First-principles data

Calculations on FeRhNi2 (space group P4/mmm) with TPSS yield a density of states N(E) averaged over approximately EF ± 0.2 eV of 0.713 states/eV per atom, an average vF of 3.526 10⁵ m/s, a degree of spin polarisation around EF of -12.39 % and a maximum local spin moment of 2.956 Bohr magnetons.

With LDA, we obtain for TaNb6WC4 (space group P3m1) (remark: doubtful: it includes the strain energy of another functional's geometry) an enthalpy of formation of -0.49 eV/atom.

Calculations on CaZnV2O7 (space group C2) with r2SCAN+D3(BJ)-ATM yield an enthalpy of formation of -2.62 eV/atom.

Calculations on BaIr2Tl5 (space group Immm) (external pressure of 1.5 GPa) with PET-MAD-S 1.6 (machine-learned potential) yield a mean atomic volume of 25.4 Å³/atom.

With evGW0@r2SCAN, we obtain for Ga2TeS (space group R3m) (-2% uniaxial strain along [1-100]) a calculated minimum direct band gap of 1.714 eV.

With SevenNet-0 (machine-learned potential), we obtain for Pb3Mg3SSe5 (space group P3m1) a mean atomic volume of 24.8 Å³/atom.

With r2SCAN+D3(BJ), we obtain for CO2 (space group P42/mnm) (remark: doubtful: two programs disagree under rVV10) a mean atomic volume of 14.0 Å³/atom. Experiment gives CO2 (Pa-3) a volume of 14.82 Å³/atom (150 K, diffraction).

Calculations on SrCaAg2AsP (space group P-3m1) (+1.5% biaxial strain in the (0001) plane) with N12 yield a calculated band gap of 0.00 eV.

With PBEsol, we obtain for MgLi2SiS4 (space group P1) an absorption edge at α = 10 μm⁻¹ of 3.766 eV, an optical reflectivity at a wavelength of 589 nm of 16.68 %, a real refractive index (589 nm) of 2.381, an extinction coefficient at 589 nm of 0.000, a real refractive index (193 nm) of 2.426 and an extinction coefficient at 193 nm of 1.596.

With LAK, we obtain for Tl4MnPbF12 (space group R-3m) (external pressure of 6 GPa) an electron effective mass of 3.25 m_0.

Calculations on Cu4Ca2SiGeS8 (space group Amm2) with MS1 yield a calculated minimum direct band gap of 1.721 eV.

With PBEsol+D3(BJ), we obtain for PbZn3S2Se2 (space group Cmm2) (remark: doubtful: it relaxed to a cell whose proportions differ from the given one's by over 8%; without LO-TO splitting) a highest optical phonon frequency at Γ of 362 cm⁻¹.

Calculations on Ru2AgCu3 (space group Amm2) with HSE06 yield a calculated band gap of 0.00 eV.

With mBEEF, we obtain for copper silver sulfide (space group Pnma) (remark: doubtful: it includes the strain energy of another functional's geometry) an enthalpy of formation of -0.12 eV/atom.

Calculations on La3RuSn (space group Pm-3m) (external pressure of 1 GPa) with r²SCAN yield a mean atomic volume of 31.5 Å³/atom.

With PBEsol, we obtain for TaSn (space group P6_3/mmc) a density of states N(E) averaged over approximately EF ± 0.2 eV of 1.114 states/eV per atom.

Calculations on Cr2Ir (space group Fd-3m) ((001) in-plane biaxial strain of +1%) with HSE06 yield a mean atomic volume of 12.1 Å³/atom.

With WC, we obtain for Y4SnWS2 (space group P2/m) a mean atomic volume of 22.8 Å³/atom.

With r²SCAN, we obtain for Ru3GaC (space group Pm-3m) (same cell size and shape as Co3GaC) a density of states N(E) averaged over approximately EF ± 0.2 eV of 0.630 states/eV per atom, a G_VRH of 287.0 GPa, a Young's modulus (Voigt–Reuss–Hill average) of 757.8 GPa, an elastic stiffness constant C11 of 1284 GPa, an elastic stiffness constant C12 of 410.9 GPa and an elastic stiffness constant C44 of 215.3 GPa.

Calculations on Na2AuCoO4 (space group Pm) (-2% biaxial strain in the (100) plane) with HSE06 yield a magnetic moment per atom of 0.00 μ_B/atom.

With HSE12, we obtain for CrFBr2 (space group Immm) a calculated band gap of 2.91 eV.

Calculations on IrCo2AgAl4 (space group C2) with HSE06 (remark: doubtful: it includes the strain energy of another functional's geometry) yield an enthalpy of formation of -0.40 eV/atom.

With BEEF-vdW, we obtain for MnNi7 (space group P-6m2) a magnetic moment per atom of 0.94 μ_B/atom.

Calculations on CoSnTe (space group P2_1/c) with LDA yield a calculated band gap of 0.00 eV.

Calculations on NaMnPO5 (space group P-1) with PBEsol yield a maximum local spin moment of 2.373 Bohr magnetons.

With LDA, we obtain for Na2AlH5 (space group P4/mmm) a hole effective mass mh* harmonically averaged over directions of 0.817 m_0 and a median energy of optical excitations of 6.627 eV.

With PBEsol, we obtain for ScIr2Hf (space group Fm-3m) an enthalpy of formation of -0.96 eV/atom.

With PET-MAD-S 1.6 (machine-learned potential), we obtain for Na2AgAsS4 (space group I-4) an enthalpy of formation of -0.67 eV/atom.

With r2SCAN+SOC, we obtain for Ba3BiAs4 (space group Immm) (uniaxially strained by +2.25% along [001]) (remark: doubtful) a density of states N(E) averaged over approximately EF ± 0.2 eV of 0.367 states/eV per atom.

With PBEsol, we obtain for YAg5 (space group C2/m) (same cell size and shape as ScAg5) a bulk modulus of 137 GPa.

Calculations on lead hexafluorozirconate (space group Cmme) with HSE06 yield a calculated minimum direct band gap of 6.614 eV and a median energy of optical excitations of 10.62 eV.

Calculations on bismuth indate (space group Pcca) with r²SCAN yield a mean atomic volume of 15.6 Å³/atom. Experiment gives BiInO3 (Pna21) a volume of 13.99 Å³/atom (diffraction).